DFT results

## wurtzite GaAs, -2.25% uniaxial strain along [11-20]
rev-vdW-DF2 results
volume: 22.7 Å³/atom
measured: unstrained GaAs (F-43m): volume 22.59 Å³/atom (diffraction)

## HfGeSi2O8 (space group C2)
r2SCAN results
volume: 16.5 Å³/atom

## Co7AgO8 (space group R-3m)
PBE results
volume: 9.7 Å³/atom

## BiPb2ScS6 (space group Fm-3m)
PBEsol results
volume: 24.9 Å³/atom

## ZrGe2WO8 (space group Cmm2)
PBEsol results
volume: 10.8 Å³/atom

## alpha-GeTe
MACE-MPA-0 (machine-learned potential) results
volume: 28.6 Å³/atom
measured: GeTe (Fm-3m): volume 26.81 Å³/atom (diffraction)

## Ga3Al2InN3P3 (space group P31m), -1.5% biaxial strain in the (11-20) plane
PET-MAD-S 1.6 (machine-learned potential) results
volume: 15.5 Å³/atom

## Zn2SSe (space group F-43m)
PBE results
volume: 21.7 Å³/atom